Computed values

Formula & Space group & experimental value & Functional & Computed energy gap [eV] \\
\hline
CaO4Ta2 & Pnnm, No. 58 & - & r2SCAN & 1.40 \\
K2O12P4Sr & I-4, No. 82 & - & HSE06 & 7.55 \\
O7PbTi3 & P21/m, No. 11 & - & r2SCAN & 2.36 \\
Cu3S3Sc & C2/m, No. 12 & Cu3S3Sc (trigonal, P-3): band gap = 1.86 eV (thermal gap from conductivity) & HSE06 & 1.44 \\
As2NiO6Ti & R3, No. 146 & - & HSE06 & 3.53 \\
MnO & Cccm & MnO (Fm-3m): band gap = 3.6 eV (298 K) & r2SCAN+U & 0.08 \\
LiN3Si2 & Cmc21, No. 36 & optical gap = 6.4 eV (the energy of exciton creation, at an unstated temperature, by diffuse reflectance) & HSE06 & 6.51 \\
AlO6Ti2Tl & Cm, No. 8 & - & r2SCAN+rVV10 & 2.51 \\